Computed values

| formula | symmetry | functional | cell volume per atom [Å³ per atom] | expt. |
|---|---|---|---|---|
| La11Zn4In9 | Cmmm | r²SCAN | 28.6 | - |
| K2ThCl6 | #14 | r2SCAN+rVV10 | 31.2 | - |
| Ba5In2 | #72 | r²SCAN | 46.0 | - |
| Y2AgBiO6 | #146 | r²SCAN | 14.8 | - |
| Zr2NbAl | #123 | r²SCAN | 19.9 | - |
| CoPt2 | #164 | r²SCAN | 14.2 | - |
| CsMgPuSe3 | #63 | r2SCAN+rVV10 | 32.1 | - |
| P2S3 | Pmn21 | r2SCAN+rVV10 | 24.8 | - |
| Sc11Ni4Ga9 | #65 | r²SCAN | 17.4 | - |
| Li6CaAmO6 | #163 | r²SCAN | 10.9 | - |
| Ti3Pd4As4 | #121 | r²SCAN | 18.5 | - |
| NaHS4 | #2 | r2SCAN+rVV10 | 22.5 | - |
| Mg5TiIr6 | Immm | r²SCAN | 14.7 | - |
| TlNdAg2S3 | Pnma | r²SCAN | 23.8 | volume 23.43 Å³/atom (296 K, diffraction) |
| Ta2CoB2 | #127 | r²SCAN | 11.2 | - |
| Sr4CaTa3O12 | #229 | r²SCAN | 13.7 | - |
| Sc5CoCu2 | #55 | r²SCAN | 18.4 | - |
| CsPbTaO4 | P21/m | r2SCAN+rVV10 | 20.7 | - |
| Ra2CaOsO6 | #225 | r²SCAN | 15.1 | - |
| Zr3NbFe4 | #123 | r²SCAN | 15.7 | - |
| Mg3Sn4 | #166 | r²SCAN | 25.3 | - |
| C10H12F4I2N2O2 | #14 | r2SCAN+rVV10 | 11.4 | - |
| La8Au2C | #12 | r²SCAN | 32.3 | - |
| LiHg2GaCl4 | Fddd | r2SCAN+rVV10 | 28.6 | - |
| RbKPuCl6 | Cc | r2SCAN+U | 30.9 | - |
| C14H20O2 | P-1 | r2SCAN+rVV10 | 8.2 | - |
| NaSr3RuO6 | R-3c | r²SCAN | 14.0 | volume 13.94 Å³/atom (diffraction) |
| LaTi4Se8 | #166 | r²SCAN | 25.1 | - |
| ScTaSn | P4/nmm | r²SCAN | 21.5 | - |
| Ca3Cu4Ga2 | #12 | r²SCAN | 19.7 | - |
| CsNpPo2 | #194 | r2SCAN+rVV10 | 43.6 | - |
| BaUTiO6 | #14 | r²SCAN | 15.5 | volume 15.32 Å³/atom (diffraction) |